CsEuSiS4 (P212121): theory against experiment

Volume: experiment: 27.14 Å³/atom (diffraction) | calculated: r2SCAN+rVV10 27.41 Å³/atom